First-principles data

## AlCoHf (P31m, no. 157), neutral Hf-on-Al antisite defect (Hf$_{Al}$), supercell size: 27 atoms
MS-PBEl results
DOS within ~0.4 eV of E$_F$: 0.649 states/eV per atom

## TlGeF$_2$Br (P2$_1$/m, no. 11)
HSE results
calculated smallest valence-to-conduction band gap at the same k-point: 3.561 eV

## CaSrNF(11$\bar{2}$0) (R3m, no. 160), 9.0 Å thin film
sX-LDA results
calculated smallest valence-to-conduction band gap at the same k-point: 1.027 eV

## SnCo(10$\bar{1}$0) (P6$_3$/mmc, no. 194), 10.0 Å thin film
r²SCAN results
DOS within ~0.2 eV of E$_F$: 0.985 states/eV per atom

## Ba$_2$FeNbO$_6$ (barium ferroniobate) (Fm$\bar{3}$m, no. 225), neutral vacancy on the Fe sublattice (V$_{Fe}$), supercell size: 40 atoms
LAK results
remark: not the ground state
cell spin magnetic moment: 14.09 μB
maximum spin magnetic moment on a single atom: 3.857 μB

## Sn$_6$MgBa$_2$(10$\bar{1}$0) (P$\bar{3}$m1, no. 164), 18.0 Å thin film
MVS results
remark: doubtful
DOS within ~0.2 eV of E$_F$: 0.252 states/eV per atom

## CoCrGe (Cmcm, no. 63)
GGA-PBEsol results
DOS within ~0.4 eV of E$_F$: 1.060 states/eV per atom
spin polarisation in the vicinity of the Fermi level: 25.94 %
maximum spin magnetic moment on a single atom: 1.568 μB

## CoHfSi(010) (Pnma, no. 62), 3.8 Å thin film
HSE results
E$_{vac}$ − E$_F$: 4.13 eV

## Na2Ge3P3 (P-1), Sb substituting for P (site 3 of 3), 1 in 18
revPBE0+SOC results
remark: doubtful: the cell isn't fully relaxed
calculated maximum gap around the Fermi energy: 2.436 eV
calculated energy separation between the highest filled and lowest empty states: 2.436 eV

## Li$_5$SbO$_5$ (C2/m, no. 12)
r²SCAN results
average volume per atom: 9.6 Å³ per atom
expt.: volume = 9.64 Å³/atom (diffraction)

## chalcopyrite cadmium silicon diarsenide (I$\bar{4}$2d, no. 122), substitutional Sn impurity at the Cd site (Sn$_{Cd}$), substituted fraction x = 1/8
DFT-LDA results
maximum spin magnetic moment on a single atom: 0.000 μB

## Co$_9$MnV$_2$ (P4/mmm, no. 123)
MACE-MPA-0 (machine-learned potential) results
ΔE$_f$: -0.10 eV per atom